DFT results

At the PBE0@PBE level, Na2BiSbO6 (#146) (-1% (0001) biaxial strain) shows a calculated smallest direct gap of 4.151 eV.
At the DFT-PBE level, Sc2InAlN4 (C2/m) (+3% shear strain between [100] and [010]) shows a calculated smallest direct gap of 1.819 eV.
At the DFT-r2SCAN level, In3ScAl2N6 (P31m) shows a calculated smallest direct gap of 1.707 eV.
At the LDA (VWN) level, a two-dimensional (2D) nanosheet of SnCdO2 shows a calculated smallest direct gap of 2.539 eV.
According to r2SCANh, Ge2N2O (Cmc21) has a calculated smallest direct gap of 4.346 eV.
According to PBE0@PBE, Rb2GeSe3 (#12) (-1.5% (001) biaxial strain) has a calculated smallest direct gap of 3.125 eV.
At the B3LYP level, ordered InP0.375As0.25Sb0.375 (#6) (+3% (100) biaxial strain) (remark: doubtful) shows a calculated smallest direct gap of 0.598 eV.
According to DFT (LDA), a two-dimensional (2D) nanosheet of tin selenide (+2% in-plane biaxial strain) (remark: doubtful: the k-points may have missed a band edge, or a crossing of bands) has a calculated smallest direct gap of 0.896 eV.
At the DFT-PBE level, ordered Zn0.5Cd0.5Rh2O4 (#216) (lattice parameters set to MgZnRh4O8 values) shows a calculated smallest direct gap of 0.801 eV.
At the DFT-HSE06 level, a two-dimensional (2D) nanosheet of germanium selenide (-1.5% in-plane biaxial strain) shows a calculated smallest direct gap of 1.098 eV.
According to BLYP, ordered Mg0.5Zn0.5O (#166) (-1.5% (0001) biaxial strain) has a calculated smallest direct gap of 2.809 eV. As measured, Mg0.5Zn0.5O (alloy, P63mc) has a band gap of 4.5 eV (film).
At the DFT (LDA) level, ordered Mg0.5Cd0.5Ga2O4 (#216) shows a calculated smallest direct gap of 2.423 eV.
According to DFT (LDA), ordered AlSeCl0.5Br0.5 (#25) (+2.4% (001) biaxial strain) has a calculated smallest direct gap of 1.415 eV.
According to DFT-PBE, cubic perovskite rubidium magnesium fluoride has a calculated smallest direct gap of 7.134 eV.
At the DFT-HSE06 level, Mg2TiGeO6 (R3) (-2% biaxial strain in the (0001) plane) shows a calculated smallest direct gap of 5.267 eV.
According to mBJ, Ge3Si3N8 (Pm) (+1.5% shear strain between [100] and [010]) has a calculated smallest direct gap of 4.449 eV.